Task: estimate the r2SCAN result for cubic perovskite cadmium zirconate.
Answer: calculated electronic band gap 0.0 eV

Task: estimate the HSE06@PBE result for Zn2SeTe (P-4m2).
Answer: calculated electronic band gap 1.7 eV
In the lab, ZnSe0.5Te0.5 (alloy, F-43m) shows a band gap of 2.12 eV.

Q: What does rev-vdW-DF2 give for FeI2 (P-3m1) (+3% biaxial strain in the (0001) plane, other dimensions held)?
A: The average distance from each atom to its closest neighbor is 2.836 Å, the distance from iodine to the closest atom in its first coordination shell is 2.836 Å and the longest I–neighbour distance in the first coordination sphere is 2.836 Å.

Q: What does GFN1-xTB (tight binding) give for ordered Hf0.25Ti0.75O2 (Pmmm) (+1.6% uniaxial strain along [010])?
A: The elastic strain energy is 1.941 meV per atom and the uniaxial stress (tension positive) is 3.934 GPa.

Task: estimate the r2SCAN result for Pt2Pd4Ge2Si (Pm).
Answer: density of states N(E) averaged over approximately EF ± 0.2 eV 0.206 states/eV per atom

Task: estimate the WC result for Ge2SnTiO6 (P4mm).
Answer: cell volume per atom 13 Å³/atom

Q: What does r2SCAN give for rutile (titanium dioxide) (remark: doubtful: it includes the strain energy of another functional's geometry)?
A: The energy difference ΔE relative to the anatase polymorph is 12.07 meV per atom.

Task: estimate the vdW-DF-C09 result for Ga2AlSbAs2 (P3m1).
Answer: lowest ω_opt(Γ) (< 0 if imaginary) 48.39 cm⁻¹

Q: What does PBEsol give for L12 Ni3Fe (Pm-3m) (+2.4% biaxial strain in the (001) plane)?
A: The cell volume per atom is 11 Å³/atom.
Experiment gives unstrained Ni3Fe (Pm-3m) a volume of 11.14 Å³/atom (diffraction).

Task: estimate the vdW-DF-cx result for Zr2CN (P4/mmm) (+2.25% uniaxial strain along [100]).
Answer: cell volume per atom 13 Å³/atom

Task: estimate the PBE result for a sheet of cobalt chloride (CoCl2).
Answer: electron affinity 5.9 eV

Task: estimate the B3LYP result for In3P2As (P3m1).
Answer: calculated electronic band gap 0.9 eV

Q: What does GW (G₀W₀@PBE) give for zinc silicon nitride (ZnSiN2) (P3m1) (+3.6% biaxial strain in the (0001) plane, other dimensions held)?
A: The calculated electronic band gap is 1.1 eV.

Task: estimate the PBEsol result for a sheet of molybdenum disulfide (MoS2) (-1.6% biaxial strain in its plane).
Answer: elastic strain energy 8.654 meV per atom and average in-plane stress σ2D (+ tensile, − compressive) -2.980 N/m

Q: What does LDA give for Sn2ZrTiO6 (Amm2) (+1.5% biaxial strain in the (001) plane)?
A: The calculated Eg^dir is 1.953 eV.

Q: What does PBEsol give for Re2O4Cl5 (P1) (remark: doubtful)?
A: The electron band mass is 3.83 mₑ.